First-principles data

Task: estimate the revPBE result for NbO4Ru in Cmmm, orthorhombic (ε_biax = +2.4% in the (100) plane).
Answer: calculated band gap 0.00 eV

Q: What does MEAM (force field) give for CaF2-type platinum dialuminide (+2% (001) biaxial strain, out-of-plane dimension fixed)?
A: The strain energy is 9.762 meV per atom and the mean biaxial stress (tension positive) is 4.245 GPa.

As measured, Ga2NV3 (P4132) has a = 6.62 Å (cubic) and a density of 7.01 g/cm³ (cubic, calculated from X-ray cell).
Task: estimate the PBEsol result for Ga2NV3 in P4_132, cubic.
Answer: lattice parameter a 6.528 angstrom, ρ_calc 7.313 g/cm³ and mean distance to the closest neighbouring atom 2.166 angstrom

Experimentally, unstrained TiO2 (anatase, I41/amd) has an electron mass of 1 m_e (smallest effective mass, slightly oxygen-deficient).
Task: estimate the GFN1-xTB (tight binding) result for TiO2 in Fd-3m (-2.4% biaxial strain in the (001) plane).
Answer: electron band mass 1.75 m0

Task: estimate the PET-MAD-S 1.6 (machine-learned potential) result for BrClF2Pb2 in P4mm, tetragonal.
Answer: formation energy per atom -2.00 eV/atom

Q: What does HSE06@PBE give for AlBr8Mg2Tl in Cmmm, orthorhombic?
A: The calculated band gap is 1.80 eV.

Q: What does r2SCANh give for BiIMgZn in P3m1, trigonal?
A: The calculated min. direct gap is 0.359 eV.

Q: What does WC give for Hg4S5Se3Zn4 in Cm, monoclinic (ε_[100] = +3%, uniaxial)?
A: The mean atomic volume is 23.2 Å^3/atom.

Experiment gives Ge (Fd-3m) a volume of 22.63 Å³/atom (diffraction).
Task: estimate the CHGNet 0.3.0 (machine-learned potential) result for 4H-germanium.
Answer: mean atomic volume 23.8 Å^3/atom

Task: estimate the PBEsol result for HfZr4V2N7 in Cm (+2% biaxial strain in the (001) plane).
Answer: lattice parameter a 10.58 angstrom, unit-cell edge length b 3.191 angstrom, unit-cell parameter c 9.314 angstrom, ρ_calc 7.904 g/cm³, mean distance to the closest neighbouring atom 2.150 angstrom and shortest Hf–X distance (X in the first shell) 2.150 angstrom

Q: What does PBEsol give for LuO3Sc in P2_1/m, monoclinic?
A: The calculated min. direct gap is 4.070 eV.

Q: What does PBE give for a sheet of Sb2S3 (antimony trisulfide) (in the unit cell of Sb2Se3)?
A: The mean distance to the closest neighbouring atom is 2.544 angstrom, the vertical distance between the top and bottom atoms is 5.119 angstrom and the mean first-shell distance ⟨R⟩ for the S site is 2.657 angstrom.

Task: estimate the SevenNet-0 (machine-learned potential) result for La3O6Y in Pm, monoclinic (ε_biax = -0.5% in the (001) plane).
Answer: mean atomic volume 15.9 Å^3/atom

Q: What does r2SCAN give for Al2LuO6Y in I-42m, tetragonal (under 10 GPa)?
A: The mean atomic volume is 9.5 Å^3/atom.

Task: estimate the HSE06@PBE result for AlGaN2 in P3m1, trigonal (+2% (0001) biaxial strain, out-of-plane dimension fixed).
Answer: calculated min. direct gap 3.314 eV

Task: estimate the GFN1-xTB (tight binding) result for CN4Si2 in P2_1/m, monoclinic.
Answer: aggregate compressional wave velocity VP 11.21 km/s, isotropic aggregate VS 5.900 km/s and elastic-constant Debye temperature TD 932.2 K

Q: What does PBE give for BeHg2Te3 in Imm2, orthorhombic?
A: The ρ_calc is 6.980 g/cm³, the mean distance to the closest neighbouring atom is 2.601 angstrom, the lattice parameter a is 4.432 angstrom, the unit-cell edge length b is 13.31 angstrom, the unit-cell parameter c is 6.398 angstrom and the mean bond length between the Be site and its 4 nearest neighbours is 2.502 angstrom.

Task: estimate the PBEsol result for AuCd-type IrMo.
Answer: near-Fermi-level density of states (DOS, window half-width ≈ 0.2 eV) 0.669 states/eV per atom, mean carrier speed at the Fermi energy 5.757 10⁵ m/s, orientationally averaged unscreened plasma frequency 6.962 eV and (ρλ)_avg over directions 6.680 10⁻¹⁶ Ω m²

Task: estimate the SevenNet-l3i5 (machine-learned potential) result for HfTa3O8 in Immm.
Answer: modulus of rigidity (Hill average) 70.08 GPa and E_VRH 192.0 GPa

Task: estimate the PBE result for AlGaNSb in P3m1, trigonal.
Answer: near-Fermi-level density of states (DOS, window half-width ≈ 0.2 eV) 0.230 states/eV per atom and mean carrier speed at the Fermi energy 8.927 10⁵ m/s

Q: What does PBE give for GaInS3 in R-3, rhombohedral?
A: The modulus of rigidity (Hill average) is 24.87 GPa, the E_VRH is 67.26 GPa, the elastic modulus C11 is 122.8 GPa, the elastic modulus C12 is 68.89 GPa and the elastic modulus C13 is 44.93 GPa.

Q: What does PBE give for GeHf2N4 in I-42d, tetragonal?
A: The formation energy per atom is -0.95 eV/atom.

Task: estimate the PBE+U result for Fe2V4O13 in Fmmm.
Answer: formation energy per atom -2.02 eV/atom

Task: estimate the r2SCAN result for YScO3 (yttrium scandate) in P6_3/mmc, hexagonal.
Answer: mean atomic volume 13.6 Å^3/atom